formula & symmetry & system & functional & remark & result & lab value \\
\hline
rhombohedral TlAlSSe & R3m & neutral vacancy on the S sublattice (V(S)), 28-atom simulation cell, with respect to the elemental phases & GGA-PBE & doubtful: it includes the strain energy of another functional's geometry & ΔE_f 2.53 eV & - \\
TiNbC2 & R-3m & (11-20) surface, 9.3 Å film & GGA-PBEsol & - & surface energy 3.73 J m-2 & - \\
WMoS4 & - & sheet & GGA-PBEsol & - & E_vac − E_VBM 5.88 eV & - \\
Ga3Se2S & - & two-dimensional crystal & r2SCAN meta-GGA & - & E_vac − E_VBM 6.25 eV & - \\
tetragonal LiAlO2(001) slab & P41212 & 14.1-Å-thick slab & RPBE & doubtful: it includes the strain energy of another functional's geometry & surface energy 1.65 J m-2 & - \\
trigonal CuZnO2 & P3m1 & - & r2SCAN meta-GGA & - & DOS within ~0.4 eV of E_F 0.689 states/eV per atom & - \\
rhombohedral In4AlP3As2(11-20) slab & R3m & 6.3-Å-thick slab & HSE06 hybrid DFT & - & CBM depth below vacuum 4.38 eV & - \\
orthorhombic SrCaFe4As4 & Cmmm & - & DFT-LDA & doubtful: it includes the strain energy of another functional's geometry & ΔE_mix vs. I4/mmm SrFe2As2 and I4/mmm CaFe2As2 11.08 meV per atom & - \\
orthorhombic GeSiO4(110) slab & C2221 & 10.2-Å-thick slab & GGA-PBE & - & E_vac − E_VBM 8.33 eV & - \\
monoclinic W2SSe2Te & Cm & two-dimensional crystal, 2 ML & r²SCAN+D3(BJ) & doubtful & hole effective mass m_h* harmonically averaged over directions 0.472 m₀ & - \\
rhombohedral Sb2Te3 & - & two-dimensional crystal, 2 ML & PBE+D3(BJ) & - & hole effective mass m_h* harmonically averaged over directions 0.179 m₀ & - \\
tetragonal Cu3NiZn4 & I4/mmm & - & GGA-PBEsol & doubtful: the cell and its end members may not have kept one structure & ΔE_mix vs. P4/mmm CuZn and P4/mmm NiZn 3.742 meV per atom & - \\
LiNbO3-type LiTaO3(11-20) slab & - & 10.4-Å-thick slab & GGA-PBE & - & calculated bandgap energy 3.53 eV & bulk LiTaO3 (R3c): band gap 4.7 eV \\
orthorhombic BaSrF4 & Pmn21 & - & PBE+D3(BJ) & - & calculated largest spacing between adjacent energy levels near the Fermi level 6.777 eV; calculated electronic gap between occupied and empty levels 6.777 eV & - \\
BiSbSeTe2 & P21/m & - & r²SCAN+D3(BJ) & - & formation energy -0.27 eV/atom & - \\
trigonal In2GaTe2Se & P3m1 & neutral Te antisite on the Ga site (Te(Ga)), 24-atom simulation cell, with respect to the elemental phases & GGA-PBEsol & - & ΔE_f 0.85 eV & - \\
KH2PO3Te & Cm & Si substituting for P, 1 in 4 & r2SCAN meta-GGA & - & total spin moment m_s of the cell 1 Bohr magnetons; highest spin moment of any atom 0.192 Bohr magnetons & - \\
Al2PAs & R3m & (11-20) surface, 5.9 Å film & DFT-LDA & - & calculated bandgap energy 0.27 eV & - \\
Ni(001) slab & - & 5.2-Å-thick slab & WC & doubtful: it includes the strain energy of another functional's geometry & surface energy 2.62 J m-2 & Ni (Fm-3m): mean surface energy 2.28 J/m² (solid-vapor surface) \\
C & - & substitutional O (O(C)) in a sheet, substitution level 1/32 & GGA-PBE & - & E_vac − E_VBM 4.00 eV & - \\
SbVN2Cl2 & R3m & sheet, 1 layer & vdW-DF-C09 & doubtful & WF 5.63 eV & - \\
rhombohedral CdZn4Se5(11-20) slab & R3m & 4.0-Å-thick slab & PET-OMAD-S (machine-learned potential) & - & surface energy 0.30 J m-2 & - \\
CaO & - & - & DFT-LDA & - & atomic volume 13.2 Å³ per atom & volume 13.95 Å³/atom (298 K, diffraction) \\
NbSnS4 & P2/m & - & PBE+D3(BJ) & - & bulk modulus B_0 39 GPa & - \\
Si2CGe & Pmn21 & (100) surface, 9.7 Å film & GGA-PBEsol & - & CBM depth below vacuum 4.58 eV & - \\
trigonal In2AsSb(11-20) slab & P3m1 & 6.7-Å-thick slab & RPBE & doubtful: it includes the strain energy of another functional's geometry & surface energy 0.24 J m-2 & - \\
tetragonal BaSnF4 & - & - & PBE+D3(BJ) & doubtful & hole effective mass m_h* harmonically averaged over directions 2.145 m₀ & - \\
monoclinic Al4P3As(010) slab & Cm & 7.8-Å-thick slab & GGA-PBEsol & - & CBM depth below vacuum 4.46 eV & - \\
tetragonal KLaNb2O6 & P4/mmm & - & r2SCAN meta-GGA & - & lattice parameter along the a axis 4.046 Å; length of lattice vector c 8.012 Å; mass per unit volume 5.822 g cm⁻³; average nearest-neighbor distance 2.170 Å; La–neighbour distance averaged over the 12 closest atoms 2.782 Å & - \\
orthorhombic InGa3P2Sb2 & Fmm2 & - & r2SCAN meta-GGA & doubtful: it includes the strain energy of another functional's geometry & formation energy -0.27 eV/atom & - \\
fergusonite YNbO4(110) slab & - & 9.5-Å-thick slab & GGA-PBE & - & E_vac − E_VBM 5.29 eV & - \\
orthorhombic Pt10Tl2AsP & Pmmm & - & GGA-PBEsol & - & lattice parameter along the a axis 3.988 Å; unit cell dimension b 7.111 Å; length of lattice vector c 7.977 Å & - \\